First-principles data

hcp nickel, -1.6% (11-20) biaxial strain | DFT-PBEsol | density of states within about 0.2 eV of the Fermi energy: 1.975 states/eV per atom | Fermi velocity averaged over the Fermi surface: 2.118 10⁵ m/s | spin polarisation in the vicinity of the Fermi level: -82.93 % | largest local magnetic moment (spin contribution): 0.624 μB | strain energy Es: 6.465 meV/atom | average in-plane stress (tensile positive): -5.859 GPa [measured: unstrained Ni (Fm-3m): ordered moment = 0.62 μB (for Ni, neutron scattering)]
rhombohedral ordered ZnS0.2Se0.4Te0.4 [R3m], uniaxial strain ∥ [11-20]: -1.2% | PBE+D3(BJ) (remark: doubtful: the gap is so narrow that the bands may be inverted) | electron effective mass: 0.08 m_0
rhombohedral YScB2O6 [R-3] | DFT (r2SCAN) | electron effective mass: 1.70 m_0
orthorhombic CHf2O6 [C222] | mBJ (remark: doubtful) | directionally averaged hole effective mass (harmonic mean): 3.175 m_0
monoclinic calcium manganese oxide CaMnO2 [C2/m], -2.4% (001) biaxial strain | DFT-PBE | net magnetic moment μ: 0.00 μB/atom
cubic elemental tantalum [Fm-3m] | rev-vdW-DF2 | calculated band-gap energy: 0.00 eV [measured: Ta (Im-3m): band gap = 0 eV (a metal, no gap)]
tetragonal yttrium orthotantalate [P-4m2] | DFT-PBE | lattice constant a: 3.589 Å | c lattice constant: 5.412 Å | density: 7.952 g cm⁻³ | average nearest-neighbour interatomic distance: 2.105 Å [measured: YTaO4 (phase not stated): density = 7.5 g/cm³ (Nb-activated phosphor)]
TiFeCoPt [P4mm] | PET-OMat-S (machine-learned potential) | C11: 163.2 GPa | C12: 173.9 GPa | C13: 136.4 GPa | C33: 263.3 GPa | C44: 79.02 GPa
hexagonal dysprosium manganese tin germanide DyMn6Sn4Ge2 [P6/mmm] | DFT-PBE | ΔHf: -0.21 eV atom⁻¹
hcp copper | BLYP | B0: 123 GPa [measured: Cu (Fm-3m): bulk modulus = 139 GPa (single crystal, from elastic constants)]
ordered W0.5Mo0.5O3, 2D form, biaxial strain ε∥ = +0.75% | HSE03 | calculated min. direct gap: 3.275 eV
tetragonal lanthanum iron carbide LaFe4C4 [P42/nmc] | DFT-PBE | net magnetic moment μ: 0.17 μB/atom